{"compound": "fluorite CdF2", "space_group": "#225", "method": "DFT (PBEsol)", "bulk modulus [GPa]": 110, "measured": "bulk modulus 105.4 GPa (fluorite, 295 K, adiabatic, ultrasonic pulse)"}
{"compound": "ZnSe", "space_group": "P63/mmc", "method": "DFT (PBEsol)", "bulk modulus [GPa]": 82, "measured": "ZnSe (F-43m): bulk modulus 62.4 GPa"}
{"compound": "AgMg", "space_group": "#166", "method": "PET-OMAD-S (machine-learned potential)", "bulk modulus [GPa]": 67, "measured": "AgMg (beta', Pm-3m): bulk modulus 66.2 GPa (single crystal, 250 K, from single-crystal elastic constants)"}
{"compound": "Ba2PI", "space_group": "#166", "method": "DFT (PBEsol)", "bulk modulus [GPa]": 29}
{"compound": "wurtzite BeO", "space_group": "P63mc", "system": "at 12 GPa", "method": "DFT (PBEsol)", "bulk modulus [GPa]": 261, "measured": "BeO (P63mc) at ambient pressure: bulk modulus 224 GPa (polycrystal, 293 K)"}
{"compound": "Al2W3Ti3", "space_group": "#155", "method": "EAM (force field)", "bulk modulus [GPa]": 180}
{"compound": "2H-Si", "method": "DFT (PBEsol)", "bulk modulus [GPa]": 94, "measured": "Si (diamond, Fd-3m): bulk modulus 98.8 GPa"}
{"compound": "NaO4Re", "space_group": "#88", "method": "PET-OMAD-S (machine-learned potential)", "bulk modulus [GPa]": 28}
{"compound": "ordered Na0.75Li0.25", "space_group": "#225", "method": "PET-OMAD-S (machine-learned potential)", "bulk modulus [GPa]": 9}
{"compound": "Al3BN4", "space_group": "#215", "method": "DFT (PBEsol)", "bulk modulus [GPa]": 231}
{"compound": "GaPdLi2", "space_group": "#216", "method": "DFT (PBEsol)", "bulk modulus [GPa]": 77}
{"compound": "AlCuPt2", "space_group": "#156", "method": "DFT (r2SCAN)", "bulk modulus [GPa]": 197}
{"compound": "AlB2P2As", "space_group": "I-4m2", "method": "PET-OMAD-S (machine-learned potential)", "bulk modulus [GPa]": 121}
{"compound": "ZnAlLi2", "space_group": "#216", "system": "1 + 1 superlattice", "method": "PET-MAD-S 1.6 (machine-learned potential)", "bulk modulus [GPa]": 43}
{"compound": "Al2CuNi", "space_group": "#123", "method": "DFT (PBEsol)", "bulk modulus [GPa]": 152}
{"compound": "NbHf3C4", "space_group": "#221", "method": "DFT (PBE)", "bulk modulus [GPa]": 256}